Calculated properties

Task: estimate the r²SCAN+rVV10 result for In2SbP (space group I-42d).
Answer: computed minimum direct band gap 0.48 eV and computed band gap including spin-orbit coupling 0.38 eV

Q: What does GW (G0W0@r²SCAN) give for Ba2SrO3 (space group Immm)?
A: The computed minimum direct band gap is 4.14 eV, the quasiparticle renormalization factor Z at the VBM is 0.76, the quasiparticle weight at the conduction band minimum is 0.84, the computed band gap including spin-orbit coupling is 4.12 eV and the computed min. direct gap (incl. SOC) is 4.12 eV.

Task: estimate the HSE06 result for PmHoO₂Te (space group P2₁/m) (remark: 4f levels left out).
Answer: computed minimum direct band gap 3.08 eV, computed band gap including spin-orbit coupling 2.38 eV and computed min. direct gap (incl. SOC) 2.99 eV

Q: What does HSE06 give for La₄Ti₃O₁₂ (space group R3̄)?
A: The computed minimum direct band gap is 4.57 eV and the computed band gap including spin-orbit coupling is 4.55 eV.
As measured, it has a band gap of 3.95 eV (powder, diffuse reflectance onset) and a band gap of 3.9 eV (powder, diffuse reflectance).

Q: What does GW (G0W0@r²SCAN) give for Sr3Ge2O7 (space group I4/mmm)?
A: The computed minimum direct band gap is 4.58 eV, the quasiparticle renormalization factor Z at the VBM is 0.78, the quasiparticle weight at the conduction band minimum is 0.83, the computed band gap including spin-orbit coupling is 4.01 eV and the computed min. direct gap (incl. SOC) is 4.55 eV.

Q: What does HSE06 give for Rb₂BaPu₂O₇ (space group I4/mmm)?
A: The computed minimum direct band gap is 2.50 eV.

Q: What does HSE06 give for V₉Te₈ (space group P1)?
A: The computed minimum direct band gap is 0.86 eV and the computed band gap including spin-orbit coupling is 0.81 eV.

Q: What does HSE06 give for YIn₂IO₈ (space group Cmmm)?
A: The computed minimum direct band gap is 1.87 eV, the computed band gap including spin-orbit coupling is 1.81 eV and the computed min. direct gap (incl. SOC) is 1.88 eV.